compound	space group	system	method	cell volume per atom [Å^3/atom]	measured
cubic perovskite barium stannate	-	-	optB86b-vdW	14.3	volume 13.87 Å³/atom (diffraction)
rhombohedral indium gallium aluminum phosphide In2GaAl2P5	#160	at 1 GPa	PET-OMat-S (machine-learned potential)	22.7	-
orthorhombic francium platinum oxide FrPtO2	#63	-	HISS	25.8	-
Ga2Se2Te	I41md	+1.5% biaxial strain in the (100) plane	BLYP	34.2	unstrained Ga2Se2Te (I41md): volume 28.26 Å³/atom (diffraction)
Cu3In	Pm-3m	-	DFT-PBEsol	13.6	-
trigonal PdAuNiSn2 intermetallic	#156	-	optB86b-vdW	18.5	-
BaCaF2	R-3m	+1.6% uniaxial strain along [11-20]	DFT (LDA)	24.5	-
orthorhombic titanium niobium tungsten nitride TiNbW2N4	#25	-	DFT (r2SCAN)	10.2	-
cubic TiAu2Cd intermetallic	#225	-	PET-OMat-S (machine-learned potential)	18.1	-
hexagonal LaCu3Al2 intermetallic	#191	-	DFT-PBEsol	16.5	-
tetragonal hafnium ruthenium copper silicide HfRuCuSi2	#119	-	hybrid DFT (HSE06)	14.5	-
trigonal GaIn5P5As	#156	+1% biaxial strain in the (11-20) plane	DFT-PBEsol	25.3	-